Computed values

We ran GGA-PBE on scandium ruthenium nickel carbide (Sc₂Ru₃Ni₃C₂) (#115) and found that its bulk modulus B0 is 210 GPa. When Pt₂Ga₃ intermetallic (#164) is calculated with GGA-PBEsol, the calculated band gap Eg is 0.0 eV. When YCoGa₅ intermetallic (#123) is calculated with r2SCAN meta-GGA, the atomic volume is 17 Å^3/atom. We ran GGA-PBEsol on a sheet of MgI2 (+1.6% uniaxial strain in its plane, at right angles to a shortest lattice vector) and found that its E_vac − E_CBM is 2.8 eV. We ran PBE+D3(BJ) on lead cadmium iodide (PbCd₂I₆) (#160) and found that its direction-averaged hole mass mh (harmonic mean) is 1.153 mₑ. When K2Co3TiF12 (R-3m) is calculated with PBE+U, the E_form is -2.9 eV/atom. When tantalum vanadium sulfide (Ta₃VS₁₀) (#99) (on the lattice of Ta3NbS10) is calculated with GGA-PBEsol, the total magnetic moment per atom is 0.1 μB/atom. When ordered Hf₀.₂₅Zr₀.₇₅Si (#6) is calculated with PET-OMAD-S (machine-learned potential) (remark: without LO-TO splitting), the highest optical phonon frequency at Γ is 395 cm-1. When ordered Mg₀.₂₅Zn₀.₇₅O (#156) is calculated with GGA-PBEsol, the a is 3.251 Å, the c is 10.37 Å, the D_calc is 4.978 g/cc, the average nearest-neighbor distance is 1.973 Å, the d_min(O–first shell) is 1.962 Å and the longest O–X distance (X = first-shell neighbor) is 1.986 Å. When niobium nickel silicide (NbNiSi) (#216) is calculated with LAK, the electronic DOS in a window of about ±0.2 eV centered on the Fermi energy is 0.857 states/eV per atom and the avg. Fermi velocity vF is 3.243 10⁵ m/s. When hcp metallic silver (#194) (+1.5% biaxial strain in the (0001) plane, other dimensions held) is calculated with PET-OMat-S (machine-learned potential) (remark: without LO-TO splitting), the highest optical phonon frequency at Γ is 151 cm-1. We ran r2SCAN meta-GGA on Na2MnNiO3 (P212121) and found that its total magnetic moment per atom is 0.0 μB/atom. We ran MACE-MPA-0 (machine-learned potential) on Ga3AlN2As2 (Cmm2) (-1% biaxial strain in the (001) plane) (remark: doubtful: it relaxed to a cell whose proportions differ from the given one's by over 8%) and found that its atomic volume is 16 Å^3/atom. We ran MACE-MPA-0 (machine-learned potential) on rock-salt caesium chloride and found that its atomic volume is 44 Å^3/atom. In experiments on it, the volume is 43.24 Å³/atom (diffraction). We ran GGA-PBE on titanium ruthenium oxide (TiRu₃O₈) (#10) (-3% biaxial strain in the (001) plane) and found that its calculated band gap Eg is 0.0 eV. We ran GGA-PBEsol on SrZnSn2O6 (R3) (on the lattice of ZnCdSn2O6) and found that its average nearest-neighbor distance is 2.059 Å and its ⟨d⟩ from the Sr site to its 6 NNs is 2.467 Å. We ran DFT-LDA on cadmium zinc tin oxide (CdZnSn₂O₆) (#146) and found that its conduction-band effective mass is 0.14 mₑ. When Y2Ga3N5 (I4/mmm) is calculated with MACE-MPA-0 (machine-learned potential) (remark: without LO-TO splitting), the highest optical phonon frequency at Γ is 787 cm-1. When manganese indium oxide (Mn₅InO₇) (#194) is calculated with PBE+U, the atomic volume is 13 Å^3/atom. We ran PET-MAD-S 1.6 (machine-learned potential) on magnesium metasilicate (#12) (+1.5% biaxial strain in the (001) plane) and found that its strain energy is 4.192 meV/atom and its mean in-plane stress (negative in compression) is 4.338 GPa. When calcium chromate(VI) (#141) (+0.75% biaxial strain in the (001) plane) is calculated with GGA-PBE (remark: without LO-TO splitting), the highest optical phonon frequency at Γ is 911 cm-1. When AgAu3O2 (R-3m) (+0.75% biaxial strain in the (0001) plane) is calculated with HSE06@PBE, the calculated lowest direct bandgap is 1.927 eV. We ran GGA-PBE on lead zirconate titanate 50/50 (#99) and found that its lowest optical-branch frequency at the BZ center (negative for an imaginary mode) is 46.30 cm-1, its average high-frequency dielectric constant is 6.171, its directionally averaged long-wavelength refractive index is 2.484 and its signed birefringence (nε − nω) is -0.086. Experiment gives PbZr0.5Ti0.5O3 (alloy, P4mm) a refractive index of 2.54 (film, ellipsometry at 633 nm). Experiment gives PbZr0.5Ti0.5O3 (perovskite, P4mm) an electronic permittivity of 5.64 (film, spectroscopic ellipsometry). When Ag₃AuCu₂Sn₂ intermetallic (#6) (+3% biaxial strain in the (010) plane) is calculated with PW91, the electronic DOS in a window of about ±0.2 eV centered on the Fermi energy is 0.275 states/eV per atom and the mean in-plane stress (negative in compression) is 2.413 GPa. We ran PET-OMat-S (machine-learned potential) on nickel tin antimonide (Ni₃Sn₂Sb₂) (#12) and found that its atomic volume is 18 Å^3/atom. We ran MACE-MPA-0 (machine-learned potential) on ordered AlP₀.₅As₀.₅ (#160) (-1.5% biaxial strain in the (0001) plane) and found that its atomic volume is 22 Å^3/atom. We ran GGA-PBE on a nanosheet of HfSn₂S₅Se (+1.2% biaxial strain in its plane) and found that its calculated lowest direct bandgap is 1.010 eV. We ran EAM (force field) on Ti₃Cu intermetallic (#223) (remark: without LO-TO splitting) and found that its highest optical phonon frequency at Γ is 439 cm-1. When ordered Ge₀.₂₅Si₀.₇₅O₂ (#47) is calculated with GLLB-SC, the direction-averaged hole mass mh (harmonic mean) is 1.494 mₑ. When Ti2CN (Pmmm) is calculated with GGA-PBE, the electronic DOS in a window of about ±0.4 eV centered on the Fermi energy is 0.298 states/eV per atom. When gallium aluminum nitride (Ga₂AlN₃) (#186) is calculated with MACE-MPA-0 (machine-learned potential), the atomic volume is 11 Å^3/atom. We ran MEAM (force field) on C36 TiCo₂ (+1% uniaxial strain along [0001]) and found that its strain energy is 0.889 meV/atom and its uniaxial stress (tension positive) is 2.353 GPa.